Simulation summary

compound & space group & case & theory & remark & result & measured \\
\hline
Zr3Si3N8 & R3 & - & MACE-MPA-0+D3(BJ) (machine-learned potential) & - & lowest zone-centre optic mode frequency (negative when imaginary) 123.3 cm-1 & - \\
wurtzite SiGe & P63mc & +1.2% biaxial strain in the (11-20) plane & DFT (PBEsol) & - & relative change in the (11-20) interplanar spacing -0.516 % & - \\
CaF2-type CoSi$_2$ & - & ε_[110] = +1.5%, uniaxial & DFT (LDA) & - & volume 12.3 Å3/atom & unstrained CoSi2 (Fm-3m): volume = 12.87 Å³/atom (diffraction) \\
NaMnBi & P4/nmm & (110)-plane biaxial strain: +1.5% & DFT (r2SCAN) & - & orientationally averaged effective hole mass (harmonic average) 0.242 m0; largest on-site spin moment 4.204 μB; E(ε) − E(0) 2.302 meV atom⁻¹; average in-plane normal stress (+ tensile, − compressive) 0.724 GPa & unstrained NaMnBi (PbFCl type, P4/nmm): ordered moment = 4.58 μB (for Mn, extrapolated to 0 K) \\
Y$_2$BiAlO$_6$ & Fm-3m & - & DFT (PBEsol) & doubtful: the gap is so narrow that the bands may be inverted & orientationally averaged effective hole mass (harmonic average) 1.407 m0 & - \\
β-PbO$_2$ & P4$_2$/mnm & ε_[001] = -2%, uniaxial & SevenNet-l3i5 (machine-learned potential) & without LO-TO splitting & highest Γ-point phonon frequency 561 cm-1 & unstrained PbO2 (P42/mnm): highest zone-centre phonon = 653 cm⁻¹ (Raman) \\
Sr$_2$H$_2$ClBr & P4mm & - & PBE+D2 & doubtful: it includes the strain energy of another functional's geometry & formation enthalpy -1.65 eV atom⁻¹ & - \\
MgLa2Ge2 & P4/mbm & - & DFT (PBEsol) & - & density of states within about 0.2 eV of the Fermi energy 0.381 states/eV per atom & - \\